* Sc2GaSn3, (001) thin film, about 8 Å thick (on the ordered crystal's own axes): PBEsol electron work function 4.34 eV
* Ta2MoPd (space group P4/mmm, No. 123), (1 1 0) facet, 6.9 Å film: r2SCAN+SOC electron work function 4.64 eV
* La5GaSe4 (space group I4/m, No. 87), (1 0 0) facet, 14.4 Å film: r2SCAN+D4 electron work function 2.43 eV
* Cu3Au-type MgPt3, (1 1 1) facet, 11.3 Å film: LDA electron work function 5.16 eV
* SrLa5In6 (space group Immm), (100) surface, 8.3 Å film: N12 electron work function 2.99 eV
* Ba2AgSi (space group R3m, No. 160), (11-20) facet, 4.6 Å film: LDA electron work function 1.82 eV
* scandium monosilicide (ScSi) (space group Pnma, No. 62), (0 0 1) facet, 7.9 Å film: PBEsol electron work function 3.89 eV
* YNi6Ge6 (space group P6/mmm, No. 191), (10-11) facet, 3.8 Å film: r2SCAN+rVV10 electron work function 4.55 eV
* CoNiCu3 (space group R3m, No. 160), (11-20) facet, 5.0 Å film: HSE06 electron work function 4.19 eV
* MoIr (space group P4/mmm, No. 123), (1 0 1) facet, 8.9 Å film: r2SCAN+D3(BJ)-ATM electron work function 5.01 eV
* Pt2PdNi3 (space group P3m1, No. 156), (11-20) facet, 6.7 Å film: WC electron work function 4.70 eV
* Sc3Zn2Ga (space group P4/mmm, No. 123), (1 1 0) facet, 9.3 Å film: r2SCAN+SOC electron work function 3.98 eV
* Sc8FeCu2 (space group C2/m), (110) surface, 8.9 Å film: r²SCAN electron work function 3.22 eV
* Rh2ZnB (space group Cmcm, No. 63), (1 1 0) facet, 11.2 Å film: r²SCAN electron work function 4.19 eV
* D024 TiPt3 (space group P6_3/mmc, No. 194), (0001) facet, 15.7 Å film: HSE06 electron work function 5.34 eV; vs lab value: TiPt3 (Pm-3m): work function = 5.02 eV (single crystal, (111) face, ultraviolet photoelectron spectroscopy)
* ZrNbSb (space group I4/mmm), (001) surface, 14.9 Å film: r²SCAN electron work function 3.31 eV
* Ta3W5 (space group P4/mmm, No. 123), (1 1 0) facet, 9.0 Å film: HISS electron work function 4.92 eV
* Ta4PtNi, (101) film, about 8 Å thick, with Pd for the outermost Ni: BEEF-vdW electron work function 4.68 eV
* Pt2AuSn4 (space group R-3m, No. 166), (10-11) facet, 11.3 Å film: BEEF-vdW electron work function 4.48 eV
* CuIn2Sb2 (space group P2_1/c, No. 14), (0 0 1) facet, 5.6 Å film: rev-vdW-DF2 electron work function 4.07 eV
* RhCu (space group I4_1/amd, No. 141), (1 1 0) facet, 11.7 Å film: HSE06 electron work function 4.60 eV
* FePd2Zn, (110) thin film, about 8 Å thick, with Ga for the outermost Zn: PBEsol electron work function 4.67 eV
* Sc4PdIn3, (110) thin film, about 9 Å thick (on the ordered crystal's own axes), with Al for the outermost In: HSE06 electron work function 3.72 eV
* Ni4Cu5 (space group I4/mmm, No. 139), (1 0 0) facet, 11.2 Å film: r²SCAN electron work function 4.46 eV
* Zr2RhAu6 (space group C2/m), (001) surface, 6.2 Å film: PBEsol electron work function 4.77 eV
* Y3ZnGa3Ge2 (space group P-62m, No. 189), (10-10) facet, 18.3 Å film: PBEsol electron work function 3.10 eV
* V3AgS6 (space group R-3, No. 148), (11-20) facet, 5.5 Å film: PBEsol electron work function 5.38 eV
* LaRh2P2 (space group I4/mmm), (100) surface, 4.1 Å film: HSE06 electron work function 3.93 eV
* ScTi2Ru3 (space group P4/mmm, No. 123), (1 0 1) facet, 11.7 Å film: PBEsol electron work function 3.74 eV
* TiBi4 (space group C2/c, No. 15), (0 0 1) facet, 6.8 Å film: r2SCAN+SOC (remark: doubtful: the cells may differ in a second way, such as a distortion that only some of them made, so their differences needn't come from the stated change) electron work function 4.17 eV
* Y2ZnSn (space group P2_1/m, No. 11), (0 1 0) facet, 8.4 Å film: SOGGA electron work function 3.23 eV
* Pt4In, (100) film, about 9 Å thick ({310} on the underlying cubic axes), with Ir for the outermost Pt: r²SCAN electron work function 4.89 eV